HSE06@PBE run on Cd₂SeTe (#160), (112̄0)-oriented surface, slab thickness = 8.9 Å finished: calculated smallest direct gap = 2.045 eV
LAK run on TiGeO4 (Cmmm), (010) surface, 6.5 Å film finished: calculated smallest direct gap = 2.374 eV
PBE0@PBE run on MgZn₃S₂Se₂ (#156) finished: calculated smallest direct gap = 3.213 eV
rSCAN run on NaLiSiH₆ (#216) finished: calculated smallest direct gap = 2.463 eV
r2SCAN meta-GGA run on corundum-type gallium oxide, (0001)-oriented surface, slab thickness = 9.0 Å finished: calculated smallest direct gap = 3.553 eV; vs experiment: bulk Ga2O3 (α (corundum), R-3c): smallest direct gap 5.3 eV
HSE06 hybrid DFT run on Cu2SnS3 (Cc), (010) surface, 11.4 Å film finished: calculated smallest direct gap = 0.972 eV
DFT-LDA run on PbCdSSe (R3m), (11-20) surface, 8.0 Å film finished: calculated smallest direct gap = 1.763 eV
HSE06@PBE run on zinc silicon nitride (ZnSiN₂) (#160) finished: calculated smallest direct gap = 2.223 eV
HSE06@PBE run on GeSiO4 (Pmn21), (100) surface, 4.2 Å film finished: calculated smallest direct gap = 2.076 eV
DFT (PBEsol) run on lead sesquioxide (Pb₂O₃) (#63), (010)-oriented surface, slab thickness = 11.1 Å finished: calculated smallest direct gap = 1.326 eV
PBE0@PBE run on orthorhombic germanium selenide, sheet, thickness of 2 layers finished: calculated smallest direct gap = 2.090 eV; vs experiment: GeSe (Pnma): smallest direct gap 1.52 eV (nanostructure, 4 layers, diffuse reflectance)
DFT (PBE) run on SnPtS₂Se₂ (#12) finished: calculated smallest direct gap = 0.956 eV